DFT results

* magnesium cadmium zinc telluride (MgCd2Zn2Te5) in Imm2, No. 44: AM05 computed widest gap near the Fermi level 1.141 eV, computed gap between filled and empty levels 1.141 eV
* LaYAl2O6 in R32, neutral Al vacancy, 40-atom cell: B3LYP computed widest gap near the Fermi level 5.227 eV, computed gap between filled and empty levels 1.324 eV, net spin moment of the cell 3 μB, largest spin moment on one atom 0.505 μB
* GaAl5P3As3 in P3m1, S substituting for As (site 1 of 3), 8.33% S: r²SCAN computed widest gap near the Fermi level 1.171 eV, computed gap between filled and empty levels 0.000 eV
* Y2PF3 in Cmmm, No. 65: optB88-vdW computed widest gap near the Fermi level 0.862 eV, computed gap between filled and empty levels 0.862 eV
* AlBN2 in P3m1, No. 156: LDA computed widest gap near the Fermi level 4.060 eV, computed gap between filled and empty levels 4.060 eV
* ordered CaTe0.75Se0.25 in Pm-3m, No. 221: PBE+D3(BJ) computed widest gap near the Fermi level 1.523 eV, computed gap between filled and empty levels 1.523 eV
* PbCd2SeTe2 in Cm, No. 8, neutral Va_Cd (site 4 of 4), 36 atoms/cell: SCAN computed widest gap near the Fermi level 1.341 eV, computed gap between filled and empty levels 0.000 eV
* demicheleite-(I) (BiSI) in Pnma, Cl substituting for I, 1 in 8: HSE06@PBE computed widest gap near the Fermi level 2.491 eV, computed gap between filled and empty levels 2.491 eV; vs lab value: undoped BiSI (Pnma): band gap = 1.63 eV (band-edge photoluminescence peak at room temperature)
* ordered Sc0.75In0.25N in R-3m, No. 166, neutral Va_N (next to 3 In and 3 Sc), 32 atoms/cell: RPBE computed widest gap near the Fermi level 0.523 eV, computed gap between filled and empty levels 0.000 eV
* ordered Ge1.5Si1.5N4 in P-6, No. 174, O_N (next to 3 Ge), O doping level: 6.25%: HSE computed widest gap near the Fermi level 3.727 eV, computed gap between filled and empty levels 0.000 eV
* ordered Sn0.75Ge0.25O2 in Pmmm, No. 47, neutral Va_O (site 4 of 4), 24 atoms/cell: GGA-PBEsol computed widest gap near the Fermi level 1.190 eV, computed gap between filled and empty levels 1.190 eV
* KBa2AsBr2 in Amm2, No. 38, Sr_Ba, 1 out of 8: HSE06+D3(BJ)-ATM computed widest gap near the Fermi level 1.621 eV, computed gap between filled and empty levels 1.621 eV